First-principles data

DFT (r2SCAN) run on LiPdH2 (P63/mmc) finished: volume = 9.1 Å³/atom
DFT (r2SCAN) run on PtZnGe (Pnma) finished: volume = 15.9 Å³/atom
DFT-PBEsol run on Nb3GeC (Cmcm) finished: volume = 14.5 Å³/atom
r2SCAN+rVV10 run on Rb2Pt (P63/mmc) finished: volume = 32.2 Å³/atom
DFT (r2SCAN) run on W2TcAlSi5 (Fmm2) finished: volume = 13.4 Å³/atom
r2SCAN+rVV10 run on AlTeBr (P63mc) finished: volume = 32.5 Å³/atom
DFT (r2SCAN) run on YAl2C2 (P63/mmc) finished: volume = 12.8 Å³/atom
DFT (r2SCAN) run on Ac2Mo3Si4 (P21/c) finished: volume = 20.4 Å³/atom
DFT (r2SCAN) run on Ru3RhB6 (P3m1) finished: volume = 9.4 Å³/atom
r2SCAN+U run on NaFeF3 (Cc) finished: volume = 12.5 Å³/atom; vs measured: NaFeF3 (Cmcm): volume = 11.95 Å³/atom (300 K, diffraction)
r2SCAN+rVV10 run on SrTiCl6 (P42/m) finished: volume = 26.6 Å³/atom
DFT-PBEsol run on SrLa4Ti4O15 (P321) finished: volume = 12.0 Å³/atom
DFT (r2SCAN) run on TlCuMnSe2 (I-4m2) finished: volume = 22.9 Å³/atom
r2SCAN+rVV10 run on stolzite (lead tungsten oxide) finished: volume = 14.8 Å³/atom; vs measured: volume = 14.81 Å³/atom (290 K, diffraction)
r2SCAN+rVV10 run on Rb6Ca5In4Cl20 (P1) finished: volume = 32.3 Å³/atom
r2SCAN+rVV10 run on KTaB2O6 (Pmn21) finished: volume = 13.2 Å³/atom